Calculated properties

Q: What does BLYP give for a neutral vacancy on the Ti sublattice in barium strontium titanium selenide BaSrTiSe4 (P2_1/m, #11) (periodic cell with 28 atoms)?
A: The theoretical widest band gap in the vicinity of the Fermi level is 1.393 eV and the theoretical energy of the lowest unoccupied state relative to the highest occupied state is 1.393 eV.

Task: estimate the DD-r2SCANH result for ordered Cd0.125Zn0.875S0.75Te0.25 (P3m1, #156).
Answer: theoretical widest band gap in the vicinity of the Fermi level 1.511 eV and theoretical energy of the lowest unoccupied state relative to the highest occupied state 1.511 eV

Task: estimate the AM05 result for a neutral vacancy on the Sn sublattice in ordered Sn0.5Ge0.5Si2N4 (I-4, #82) (periodic cell with 56 atoms) (remark: doubtful).
Answer: theoretical widest band gap in the vicinity of the Fermi level 1.973 eV

Task: estimate the LDA result for Bi substituting for In in hexagonal YInO3 (P6_3cm, #185) (1/6 substitution).
Answer: theoretical widest band gap in the vicinity of the Fermi level 1.796 eV and theoretical energy of the lowest unoccupied state relative to the highest occupied state 1.796 eV
Experiment gives undoped YInO3 (P63cm) a band gap of 3.8 eV (powder, diffuse reflectance edge).

Task: estimate the optB86b-vdW result for weissbergite (TlSbS2) (P-1).
Answer: theoretical widest band gap in the vicinity of the Fermi level 1.083 eV and theoretical energy of the lowest unoccupied state relative to the highest occupied state 1.083 eV
Experiment gives it a band gap of 1.42 eV (thermal gap, conductivity vs temperature).

Q: What does GGA-PBEsol give for a neutral vacancy on the O sublattice (site 1 of 4) in TeSO4 (Cc, #9) (periodic cell with 24 atoms)?
A: The theoretical widest band gap in the vicinity of the Fermi level is 1.861 eV and the theoretical energy of the lowest unoccupied state relative to the highest occupied state is 1.861 eV.

Task: estimate the B3PW91 result for Cu substituting for Cd (next to 3 S and 1 Se) in ordered Mg0.25Cd0.75S0.75Se0.25 (P1, #1) (1/12 substitution) (remark: doubtful).
Answer: theoretical widest band gap in the vicinity of the Fermi level 1.242 eV and theoretical energy of the lowest unoccupied state relative to the highest occupied state 1.242 eV

Q: What does evGW0@r2SCAN give for half-Heusler ZrPdGe (F-43m, #216)?
A: The theoretical widest band gap in the vicinity of the Fermi level is 1.048 eV and the theoretical energy of the lowest unoccupied state relative to the highest occupied state is 1.048 eV.

Q: What does HSE give for Rh substituting for Cd in chalcopyrite CdGeP2 (I-42d) (1 in 8)?
A: The theoretical widest band gap in the vicinity of the Fermi level is 0.367 eV and the theoretical energy of the lowest unoccupied state relative to the highest occupied state is 0.000 eV.
Experimentally, undoped CdGeP2 (I-42d) has a band gap of 1.72 eV.

Q: What does GGA-PBEsol give for MgSnSb2 (I-42d)?
A: The theoretical widest band gap in the vicinity of the Fermi level is 0.342 eV and the theoretical energy of the lowest unoccupied state relative to the highest occupied state is 0.342 eV.

Q: What does HSE12s give for a neutral Zn vacancy (site 1 of 4) in Mg3Zn4S2Se5 (R3m) (42-atom cell) (remark: doubtful: the moment doesn't fit the electron count, so bands are partly filled on this k-mesh)?
A: The theoretical widest band gap in the vicinity of the Fermi level is 2.259 eV, the theoretical energy of the lowest unoccupied state relative to the highest occupied state is 0.000 eV, the net spin magnetic moment per cell is 1 μ_B and the max. atomic spin moment ms is 0.423 μ_B.

Q: What does PBE0 give for a neutral F interstitial in CsHgBiF6 (P312) (27-atom cell)?
A: The theoretical widest band gap in the vicinity of the Fermi level is 3.176 eV, the theoretical energy of the lowest unoccupied state relative to the highest occupied state is 2.140 eV, the net spin magnetic moment per cell is 1 μ_B and the max. atomic spin moment ms is 0.195 μ_B.

Task: estimate the HISS result for Ti substituting for Sc in Sc2CdSe4 (I41/amd) (1 in 8).
Answer: theoretical widest band gap in the vicinity of the Fermi level 1.827 eV, theoretical energy of the lowest unoccupied state relative to the highest occupied state 1.827 eV and max. atomic spin moment ms 0.929 μ_B

Q: What does HSE give for Cs substituting for Sr (6-fold site) in strontium ruthenium silver oxide Sr2RuAgO6 (R3, #146) (1/8 substitution)?
A: The theoretical widest band gap in the vicinity of the Fermi level is 0.371 eV, the theoretical energy of the lowest unoccupied state relative to the highest occupied state is 0.371 eV, the net spin magnetic moment per cell is 3 μ_B and the max. atomic spin moment ms is 1.786 μ_B.

Task: estimate the r2SCAN+rVV10 result for the rubidium magnesium hydride Rb3MgH5 (I4/mcm, #140).
Answer: theoretical widest band gap in the vicinity of the Fermi level 3.409 eV and theoretical energy of the lowest unoccupied state relative to the highest occupied state 3.409 eV

Task: estimate the MGGAC result for Au substituting for B in wurtzite BP (1/36 substitution).
Answer: theoretical widest band gap in the vicinity of the Fermi level 0.697 eV and theoretical energy of the lowest unoccupied state relative to the highest occupied state 0.000 eV
As measured, undoped BP (zinc blende, F-43m) has a band gap of 2.0 eV.